We ran r2SCAN meta-GGA on AsCu<sub>4</sub>P<sub>3</sub>Zn<sub>4</sub> [P-43m, cubic] and found that its E<sub>f</sub> is -0.1 eV/atom.
When ordered Sn<sub>0.125</sub>Ge<sub>0.875</sub> [Cm, monoclinic] is calculated with TPSS, the cell volume per atom is 25 Å³ per atom.
When Cr [Im-3m, cubic] is calculated with AM05, the elastic stiffness c44 is 114.9 GPa, the Hill-averaged Poisson ratio is 0.296, the polycrystalline longitudinal sound velocity is 7.938 km s⁻¹, the transverse sound velocity v<sub>t</sub> of the polycrystalline aggregate is 4.273 km s⁻¹ and the Θ<sub>D</sub> (elastic) is 636.0 K. In the lab, it shows a C44 of 100.7 GPa (bcc, 300 K), a Poisson's ratio of 0.2134 (298 K, quasi-isotropic), a longitudinal speed of sound of 6608 m/s (293 K), a transverse speed of sound of 4005 m/s (293 K) and a Debye temperature of 630 K (compiled low-temperature limit).
When CoCdSb2S2 [Pm] (-3% biaxial strain in the (001) plane, other dimensions held) is calculated with DFT-LDA, the mean NN distance is 2.352 Å, the shortest Cd–neighbor distance in the first coordination shell is 2.518 Å and the distance from Cd to its farthest first-shell neighbor is 2.829 Å.
We ran DFT (PBE) on the gallium aluminum nitride Ga<sub>5</sub>AlN<sub>6</sub> [P31m, trigonal] (ε<sub>biax</sub> = +1.5% in the (0001) plane) and found that its ε<sub>⊥</sub> (normal to the (0001) plane) is -0.683 %.
When the tantalum niobium tungsten carbide TaNbWC<sub>3</sub> [P3m1, trigonal] is calculated with DFT-LDA (remark: doubtful: the k-mesh, or the interpolation on it, may be too coarse), the D(E) averaged from about 0.2 eV below to about 0.2 eV above E<sub>F</sub> is 0.385 states/eV per atom.
When wurtzite Si<sub>0.5</sub>Ge<sub>0.5</sub> [P6<sub>3</sub>mc, hexagonal] (+2.4% strain applied along the [11-20] axis) is calculated with PBE0 (remark: doubtful: the step to a band edge, which was taken from another method's bands, may not hold here), the calculated direct band gap is 1.468 eV.
We ran MACE-MPA-0 (machine-learned potential) on O<sub>2</sub>PbSeZr [P4/mmm, tetragonal] (under 10 GPa) and found that its cell volume per atom is 18 Å³ per atom.
When the hafnium tin titanium oxide HfSnTi<sub>2</sub>O<sub>8</sub> [P2, monoclinic] is calculated with MACE-MPA-0 (machine-learned potential) (remark: without LO-TO splitting), the highest-frequency Γ mode without LO–TO splitting is 753 cm^-1.
We ran r2SCAN meta-GGA on FeO<sub>6</sub>Sr<sub>2</sub>Te [I4/m, tetragonal] (remark: doubtful) and found that its D(E) averaged from about 0.2 eV below to about 0.2 eV above E<sub>F</sub> is 0.088 states/eV per atom and its spin polarization near E<sub>F</sub> is -63.39 %.
When the lead hafnium titanium oxide Pb<sub>2</sub>HfTiO<sub>6</sub> [P4mm, tetragonal] (ε<sub>biax</sub> = +2% in the (001) plane) is calculated with DFT (PBEsol), the hole conductivity effective mass (directional harmonic mean) is 0.553 m₀, the E<sub>strained</sub> − E<sub>unstrained</sub> is 8.118 meV per atom and the average in-plane stress (tensile positive) is 5.042 GPa.
When Al<sub>3</sub>AsInN<sub>3</sub> [P3m1, trigonal] (lattice parameters set to InGa<sub>3</sub>N<sub>3</sub>As values) is calculated with r²SCAN+D3(BJ) (remark: doubtful: the k-mesh, or the interpolation on it, may be too coarse), the D(E) averaged from about 0.2 eV below to about 0.2 eV above E<sub>F</sub> is 0.112 states/eV per atom.
When ScCu2InO4 [P-3m1] (+1% uniaxial strain along [1-100]) is calculated with GLLB-SC (remark: doubtful), the hole conductivity effective mass (directional harmonic mean) is 3.590 m₀.
We ran rev-vdW-DF2 on NbSe<sub>5</sub>Te<sub>3</sub>W<sub>3</sub> [Cm, monoclinic] (ε<sub>biax</sub> = +2% in the (100) plane) (remark: doubtful) and found that its D(E) averaged from about 0.4 eV below to about 0.4 eV above E<sub>F</sub> is 0.301 states/eV per atom.
When ordered Ge<sub>0.75</sub>Si<sub>0.25</sub>O<sub>2</sub> [P2/m, monoclinic] ((100) plane strained biaxially by +2%, remaining dimensions unchanged) is calculated with r2SCAN meta-GGA, the hole conductivity effective mass (directional harmonic mean) is 1.355 m₀, the E<sub>strained</sub> − E<sub>unstrained</sub> is 13.60 meV per atom and the average in-plane stress (tensile positive) is 12.38 GPa.
We ran RPBE on ZrSn3S8 [R-3m] (-3% uniaxial strain along [0001]) and found that its CBM effective mass is 0.17 m₀.